Simulation summary

Ru2CoNi in P2/m / GGA-PBE / net spin moment: 0.36 μB per atom
VSnSe4 in P-3m1 / WC / net spin moment: 0.19 μB per atom
LaTiO3 in P3m1 / GGA-PBEsol / net spin moment: 0.20 μB per atom [observed: LaTiO3 (phase not stated): saturation moment per atom = 0.0014 μB (polycrystal, 4.2 K, weak ferromagnet, approximate value)]
Li3Fe3PdO8 in R-3m, +1.6% biaxial strain in the (0001) plane / AM05+U / net spin moment: 1.00 μB per atom
Mn3NiN in P4/mmm / GGA-PBEsol / net spin moment: 0.91 μB per atom
Fe2Pt3Ni3 in P4mm, +2% biaxial strain in the (001) plane, other dimensions held / GGA-PBEsol / net spin moment: 1.15 μB per atom
YFO in R-3c, on the lattice of YAlO3 / GGA-PBEsol / net spin moment: 0.46 μB per atom
K2Fe4O7 in P-31m / PBE+U / net spin moment: 0.00 μB per atom
Mo3ReS4Se4 in P-6m2 / r²SCAN / net spin moment: 0.07 μB per atom
Sc2Fe3Ga in P63/mmc / GGA-PBE / net spin moment: 0.63 μB per atom
Cr2ZrCN2 in I4mm, -3.6% biaxial strain in the (001) plane, other dimensions held / r²SCAN / net spin moment: 0.84 μB per atom
CoMg3O4 in Pm / GGA-PBEsol / net spin moment: 0.00 μB per atom
CoAg2Ni in Pmm2, at 12 GPa / GGA-PBE / net spin moment: 0.52 μB per atom
chromium(IV) oxide in Pbcn / GGA-PBEsol / net spin moment: 0.67 μB per atom [observed: CrO2 (P42/mnm): saturation moment per atom = 0.667 μB (0 K)]
Fe7Ru in Im-3m / LDA (VWN) / net spin moment: 2.02 μB per atom
VZr2S2Se4 in C2/m / PBE+D3(BJ) / net spin moment: 0.13 μB per atom
CrCoTe2 in P-3m1 / GGA-PBE / net spin moment: 1.19 μB per atom
TiOHCl in Pmm2, +1.6% biaxial strain in the (001) plane / GGA-PBE / net spin moment: 0.32 μB per atom
SnReSe4 in P3m1, at 1 GPa / rev-vdW-DF2 / net spin moment: 0.14 μB per atom
Zr2WVO8 in Cmmm, -1.5% biaxial strain in the (001) plane / HSE / net spin moment: 0.25 μB per atom
SrCaRu2O6 in Amm2, +1.6% uniaxial strain along [001], other dimensions held / AM05 (remark: doubtful) / net spin moment: 0.00 μB per atom
SrRuO3 in I4/mcm, -2.4% biaxial strain in the (100) plane, other dimensions held / GGA-PBE / net spin moment: 0.34 μB per atom [observed: unstrained SrRuO3 (orthorhombic distorted perovskite (GdFeO3 type), Pnma): saturation moment per atom = 0.28 μB (high-field magnetization)]
Ce2CoAgIn in Pmc21, +2% biaxial strain in the (100) plane, other dimensions held / GGA-PBE / net spin moment: 0.10 μB per atom
VPt2S6, sheet / vdW-DF-cx / net spin moment: 0.11 μB per atom